DFT results

| formula | symmetry | system | theory | remark | result | experiment |
|---|---|---|---|---|---|---|
| Mg$_2$Zn$_2$Se$_3$Te | #156 | - | r2SCAN meta-GGA | - | V/N 26.0 Å3/atom | - |
| S | P41212 | at 4 GPa | optB88-vdW | doubtful | DOS within ~0.2 eV of E$_F$ 0.489 states/eV per atom | - |
| LuBiO4 | P21/c | +1% uniaxial strain along [001] | HSE06 hybrid DFT | - | computed band-gap energy 2.36 eV | - |
| PbVO$_3$ | #123 | - | OFR2 | - | E$_{form}$ -2.02 eV per atom | - |
| Ni$_3$AgCu$_2$Au$_2$ | #160 | - | DFT (PBEsol) | - | computed band-gap energy 0.00 eV | - |
| Ba$_2$In$_6$Cd | #164 | - | WC | - | V/N 28.8 Å3/atom | - |
| Zr$_4$Ti$_2$WBi | #38 | - | r²SCAN+SOC | - | E$_{form}$ 0.03 eV per atom | - |
| Ce$_2$AgAuSi$_2$ | #156 | uniaxially strained by -1.5% along [1$\bar{1}$00] | DFT (PBEsol) | - | spin polarization near E$_F$ 73.68 %; maximum local spin moment 0.724 Bohr magnetons; strain energy 1.857 meV/atom; uniaxial tensile stress (negative in compression) -1.950 GPa | - |
| rhombohedral AgBiSe$_2$ | - | P = 6 GPa | r²SCAN+rVV10 | - | absorption edge at α = 10 μm⁻¹ 1.596 eV; reflectivity at 589 nm 60.66 %; n at 589 nm 6.893; k (589 nm) 2.792; n at 193 nm 1.073; k (193 nm) 1.617 | - |
| TaTi$_2$S$_2$Se$_4$ | #8 | ε$_{biax}$ = -1.5% in the (001) plane | r²SCAN+D3(BJ) | - | a-axis lattice constant 5.933 angstrom; lattice parameter b 10.27 angstrom; unit cell dimension c 6.089 angstrom; D$_{calc}$ 5.877 g/cm^3; mean nearest-neighbour distance 2.472 angstrom; shortest bond length from Ta to its first coordination sphere 2.423 angstrom | - |
| SbPTe$_3$ | #12 | - | r²SCAN+D3(BJ) | - | D$_{calc}$ 5.846 g/cm^3; mean nearest-neighbour distance 2.731 angstrom; a-axis lattice constant 14.59 angstrom; lattice parameter b 4.080 angstrom; unit cell dimension c 10.30 angstrom; angle β between the conventional lattice vectors a and c 97.12 degrees | - |
| NaCuMnSe$_2$ | #8 | ε$_{biax}$ = +1.6% in the (001) plane | vdW-DF-C09 | - | maximum local spin moment 4.144 Bohr magnetons | - |
| Rh2O3(II)-type Fe$_2$O$_3$ | - | ε$_{biax}$ = -1.5% in the (100) plane | SevenNet-0 (machine-learned potential) | - | V/N 10.1 Å3/atom | unstrained Fe2O3 (R-3c): volume 10.04 Å³/atom (diffraction) |
| Ir$_7$Al$_3$ | #12 | ε$_{biax}$ = -1% in the (010) plane | optB88-vdW | - | DOS within ~0.2 eV of E$_F$ 0.495 states/eV per atom | - |
| KLiSn$_4$Cl$_{10}$ | #97 | P = 4.5 GPa | HSE06@PBE | - | computed E$_g$^dir 3.564 eV | - |
| HfTiSi$_4$ | #22 | - | MACE-MPA-0 (machine-learned potential) | - | V/N 15.2 Å3/atom | - |